First-principles data

Crystal & Space group & System & Theory & Remark & Result & lab value \\
\hline
trigonal lithium potassium sulfate & - & Zn atom occupying a Li lattice site (Zn_Li), sublattice concentration 1/6 & DD-r2SCANH & doubtful & calculated largest eigenvalue gap in the neighborhood of the Fermi level 4.676 eV & - \\
Ga6AlP3As4 & Imm2 & neutral As-on-P antisite (site 3 of 3), 28-atom cell, from the pure elements & r²SCAN & - & E_f 0.12 eV & - \\
Ti6TaSiC4 & P-6m2, no. 187 & neutral C vacancy (V_C) (site 1 of 2), vs. pure elements, 48 atoms/cell & GGA-PBEsol & - & E_f 2.28 eV & - \\
kesterite Cu2ZnGeTe4 & - & Mn atom occupying a Zn lattice site (Mn_Zn), sublattice concentration 1/4 & r²SCAN & - & calculated highest occupied to lowest unoccupied eigenvalue gap 0.000 eV & - \\
Y6AsSe5 & C2/m, no. 12 & - & HSE & - & density of states within about 0.4 eV of the Fermi energy 0.386 states/eV per atom & - \\
Cd5Sn3S8 & Pmm2, no. 25 & - & DFT-LDA & doubtful: it includes the strain energy of another functional's geometry & formation energy from the elements -0.55 eV atom⁻¹ & - \\
RuPt4 & I4/m, no. 87 & neutral Pt vacancy (V_Pt), 30-atom supercell, Pt-rich conditions & r²SCAN & - & E_f 0.99 eV & - \\
Cs2MnBr6 & Fm-3m, no. 225 & Bi atom occupying a Mn lattice site (Bi_Mn), sublattice concentration 1/4 & HSE & - & calculated largest eigenvalue gap in the neighborhood of the Fermi level 1.737 eV; calculated highest occupied to lowest unoccupied eigenvalue gap 0.649 eV; net spin magnetic moment per cell 10 μB; largest local spin magnetic moment μ_spin 3.601 μB & - \\
Si2CGe & C2/m & - & GGA-PBEsol & - & volume per atom 15.8 Å3/atom & - \\
Ni2Mo3O8 & P6_3mc, no. 186 & Au atom occupying a Ni lattice site (Au_Ni) (6-fold site), sublattice concentration 1/4 & B1WC & doubtful: the moment doesn't fit the electron count, so bands are partly filled on this k-mesh & calculated largest eigenvalue gap in the neighborhood of the Fermi level 0.500 eV; calculated highest occupied to lowest unoccupied eigenvalue gap 0.000 eV; net spin magnetic moment per cell 6.778 μB; largest local spin magnetic moment μ_spin 1.687 μB & undoped Ni2Mo3O8 (polar hexagonal A2Mo3O8 (kamiokite type), P63mc): band gap 1.7 eV (single crystal, optical transmittance) \\
Zn6SeTe5 & Pm & neutral Te vacancy (site 1 of 5), 24-atom cell, from the pure elements & PET-OMAD-S+D3(BJ) (machine-learned potential) & - & E_f 3.15 eV & - \\
Cd2HgTe3 (010) surface & Pmn2_1, no. 31 & 13.8 Å slab & Stillinger-Weber (force field) & - & surface energy 0.42 J m-2 & - \\
BaTeSe2 (001) surface & C2/c, no. 15 & 3.6 Å slab & HSE12 & - & EA 2.98 eV & - \\
TlAsSe3 (100) surface & P2_1, no. 4 & 14.3 Å slab & r²SCAN & doubtful: it includes the strain energy of another functional's geometry & surface energy 0.29 J m-2 & - \\
Cr4GeC2As & P-6m2, no. 187 & Si atom occupying a C lattice site (Si_C), sublattice concentration 1/8 & PBEsol+DMFT & - & maximum long-time d-shell magnetic moment in the paramagnetic phase 0.795 μB; maximum equal-time d-shell moment 2.102 μB & - \\
bismuth indate (BiInO3) & Pnma, no. 62 & Tl atom occupying an In lattice site (Tl_In), 25% Tl-doped & HSE & - & calculated largest eigenvalue gap in the neighborhood of the Fermi level 2.973 eV; calculated highest occupied to lowest unoccupied eigenvalue gap 2.973 eV & - \\
Mg2NiAg (110) surface & Fm-3m, no. 225 & 11.1 Å slab & EAM (force field) & - & surface energy 0.65 J m-2 & - \\
MgHf4N5 & - & slab cut parallel to the (001) plane, approximately 9 Å thick, {100} in cubic notation & TASK & - & density of states within about 0.2 eV of the Fermi energy 0.130 states/eV per atom & - \\
Li4HgP2 & R-3m, no. 166 & - & rSCAN & - & calculated largest eigenvalue gap in the neighborhood of the Fermi level 0.790 eV; calculated highest occupied to lowest unoccupied eigenvalue gap 0.790 eV & - \\
CsLiHgSe2 & C2/m & neutral Cs interstitial, 30-atom cell, from the pure elements & HSE & doubtful: it includes the strain energy of another functional's geometry & E_f 1.97 eV & - \\
CdPSe2S & - & Sb atom occupying a Se lattice site (Sb_Se) in a sheet, sublattice concentration 1/12 & DFT-LDA & - & calculated largest eigenvalue gap in the neighborhood of the Fermi level 1.024 eV; calculated highest occupied to lowest unoccupied eigenvalue gap 0.000 eV & - \\
γ-pentaniobium trisilicide & - & Fe atom occupying a Si lattice site (Fe_Si), sublattice concentration 1/12 & HSE & - & substitution energy 3.41 eV & - \\
BiSb3S2Se4 & Pm & - & r2SCAN+D3(BJ) & - & mass density 5.841 g/cm^3; average nearest-neighbor distance 2.685 Å; lattice constant a 7.110 Å; cell parameter along the b axis 3.983 Å; c lattice constant 9.863 Å; interaxial angle β in the conventional cell 103.8 degrees & - \\
Ta3O7F (010) surface & Cmmm, no. 65 & 16.0 Å slab & DFT-LDA & doubtful: it includes the strain energy of another functional's geometry & surface energy 1.56 J m-2 & - \\